Calculated properties

formula  space group  functional  remark  result  expt.
Cs3Bi2Cl6F3  P-3m1  r²SCAN+rVV10  -  calculated energy gap 3.61 eV  -
La3CoSb4Te2  P4/nmm  r²SCAN  the magnetic order is undecided  magnetic moment per atom 0.13 μB per atom  -
Tl3SbS3  R3m  HSE  -  calculated Eg^dir 1.11 eV  -
TiNa2O3  C2/c  r²SCAN  -  E_form -2.66 eV/atom  TiNa2O3 (phase not stated): formation enthalpy -1591.2 kJ/mol, or -2.7486 eV/atom (298 K)
HgRbAs  P6_3/mmc  r²SCAN+rVV10  -  average volume per atom 31.4 Å^3/atom  -
elemental tin  C2/m  r²SCAN  -  magnetic moment per atom 0.00 μB per atom  -
TcLaGe  P4/nmm  r²SCAN  -  magnetic moment per atom 0.00 μB per atom  -
Zr4Hf5C  P6_3/mmc  r²SCAN  -  E_form -0.17 eV/atom  -
Ni2NaO4  P2_1/m  r²SCAN+U  -  E_form -1.16 eV/atom  -
AgSr2Li  Fm-3m  r²SCAN  -  magnetic moment per atom 0.00 μB per atom  -
MnMgO2  P4/mmm  r²SCAN+U  -  average volume per atom 10.2 Å^3/atom  -
FeGeO3 clinopyroxene  C2/c  r²SCAN+U  -  average volume per atom 11.5 Å^3/atom  volume 11.41 Å³/atom (diffraction)